Calculated properties

Formula	Symmetry	System	Theory	Calculated bandgap [eV]	experiment
MgTe	F$\bar{4}$3m	+2% strain applied along the [001] axis	GW (G0W0 from r2SCAN)	3.96	unstrained MgTe (F-43m): band gap = 3.6 eV
Rh$_{3}$PtGa$_{2}$	P2/m	-	optB88-vdW	0.00	-
KAlSe$_{2}$	C2	-	PBE0	4.38	-
Na$_{2}$YBiTe$_{3}$Se	Pm	under biaxial strain of +2% in the (010) plane, other dimensions fixed	HISS	2.29	-
MnGa$_{4}$	Im$\bar{3}$m	under biaxial strain of +2% in the (111) plane, other dimensions fixed	rMS-RPBEl	0.00	unstrained MnGa4 (Im-3m): band gap = 0 eV (a metal, no gap)
BiPTe$_{2}$I$_{2}$	Pm	-	evGW@r2SCAN	1.31	-
Ba$_{3}$SrTe$_{2}$Br$_{4}$	Pm	-	HSE06+D3(BJ)	3.42	-
MgZnCd$_{2}$Te$_{4}$	Cm	+3% (010) biaxial strain	GLLB-SC	1.52	-
CsScGeBr6	P312	at 1 GPa	DSH	5.24	-
ZnHgTeSe	Cm	-	mBJ	0.82	-
PdGaAl	F-43m	-	hybrid DFT (HSE06)	0.00	-
La3YO	Pm-3m	at 2 GPa	hybrid DFT (HSE06)	0.00	-